Computed values

According to PBE+D3(BJ), Rb2CdI3Cl (space group Immm) (remark: doubtful: the cell and its end members may not have kept one structure) has a mixing energy relative to Rb2CdCl4 and Rb2CdI4 in the I4/mmm structure of -5.899 meV atom⁻¹.
According to r²SCAN, SbTe2I (space group Pmma, no. 51) has a unit-cell edge length a of 11.75 Å, a b-axis lattice constant of 4.348 Å and a c lattice constant of 5.827 Å.
According to GGA-PBE, a neutral Ta vacancy in TaNb3C4 (space group P-6m2) (32-atom cell, from the pure elements) has a defect formation energy of 4.6 eV.
According to DFT-LDA, a neutral N monovacancy (site 5 of 5) in YSc2In2N5 (space group R3m, no. 160) (30-atom host supercell) has a theoretical largest gap near E_F of 0.566 eV and a theoretical energy separation between the highest filled and lowest empty states of 0.000 eV.
At the PET-OMAD-S (machine-learned potential) level, Nb4CoSi (space group P4/mcc, no. 124) shows an average volume per atom of 16 Å^3/atom.
At the GGA-PBE level, substitutional S on the As site in Ga3NPAs (space group Cm, no. 8) (25% S substitution) shows an electronic density of states near the Fermi level (within about 0.4 eV) of 0.100 states/eV per atom.
According to GGA-PBE, BiSeI (space group Pnma) has an average volume per atom of 38 Å^3/atom. Measurements on BiSeI (Pnma) find a volume of 32.34 Å³/atom (293 K, diffraction).
According to PBE+D3(BJ), neutral Ge on the Sn site in Sn2GeSe6 (space group C2/m, no. 12) (supercell size: 27 atoms, reference: pure elements) has a defect formation energy of 0.7 eV.
According to GGA-PBEsol, a (100) slab of Ag2CuAl (space group I-4m2, no. 119) (7.7 Å slab) has a mean nearest-neighbor separation of 2.671 Å, a slab thickness between the outermost nuclei of 5.874 Å and a shortest interatomic distance of 2.661 Å.
At the SevenNet-0 (machine-learned potential) level, substitutional Ge on the Al site (site 3 of 5) in GaAl5As4Sb2 (space group P1, no. 1) (1 of 10 replaced) shows a substitution energy of 1.0 eV.
At the r²SCAN level, substitutional N on the O site in antifluorite potassium oxide (1 of 8 replaced) shows a unit-cell edge length a of 6.413 Å, an average of the 8 shortest interatomic distances from the doping site of 2.836 Å and a relative variation of the volume per atom of 1.949 %.
At the PBE+D3(BJ) level, a sheet of beta-lead(II) oxide (space group Pbcm, no. 57) (N = 2 layers) shows a theoretical minimum direct band gap of 2.630 eV. Experiment gives bulk PbO (P4/nmm) a smallest direct gap of 2.84 eV (300 K, optical absorption).
According to DFT-LDA, Sn2GeSi21 (space group Cmm2, no. 35) (remark: doubtful: it includes the strain energy of another functional's geometry) has a formation energy of 0.2 eV atom⁻¹.
According to DFT-LDA, substitutional N on the S site (site 4 of 4) in CdZn2S3 (space group R3, no. 146) (1 of 12 replaced) (remark: doubtful: it includes the strain energy of another functional's geometry) has a substitution energy of 3.0 eV.
At the DFT-LDA level, a sheet of CuSnO2 (space group P4mm, no. 99) (N = 2 layers) (remark: doubtful) shows an electronic density of states near the Fermi level (within about 0.2 eV) of 0.413 states/eV per atom.
At the RPBE level, a (001) film of WSi2 (about 12 Å thick) shows a work function φ of 4.3 eV.
According to HSE06@PBE, a neutral Te monovacancy in Zn4SSe2Te (space group P3m1, no. 156) (32-atom host supercell) has a theoretical largest gap near E_F of 1.485 eV and a theoretical energy separation between the highest filled and lowest empty states of 1.485 eV.
According to GGA-PBE, a (11-20) slab of β-potassium bismuth sulfide (6.2 Å slab) has a theoretical bandgap energy of 0.9 eV. Measurements on KBiS2 (R-3m) find an optical gap of 1.55 eV (at room temperature, by diffuse reflectance, on a powder).
According to HSE06@PBE, a (001) slab of Hf2S3O (space group P21, no. 4) (6.6 Å slab) has a theoretical bandgap energy of 2.7 eV.
According to GGA-PBEsol, Sb4Te5Se (space group P1, no. 1) has a unit-cell edge length a of 4.227 Å, a b-axis lattice constant of 7.335 Å and a c lattice constant of 10.20 Å.
At the rSCAN level, a (110) slab of chalcopyrite zinc tin arsenide (space group I-42d, no. 122) (8.3 Å slab) (remark: doubtful: it includes the strain energy of another functional's geometry) shows a surface energy σ of 0.7 J m⁻².
According to GGA-PBE, a neutral Ta monovacancy in ScTaMo4 (space group F-43m, no. 216) (24-atom host supercell) has an electronic density of states near the Fermi level (within about 0.4 eV) of 0.818 states/eV per atom.
According to r²SCAN, substitutional Cl on the Se site in TiSSe (space group P3m1, no. 156) (1 of 9 replaced) (remark: doubtful) has an electronic density of states near the Fermi level (within about 0.4 eV) of 0.261 states/eV per atom.
According to PET-OMat-S (machine-learned potential), SnGeBi2Sb2Te8 (space group P2, no. 3) has an average volume per atom of 35 Å^3/atom.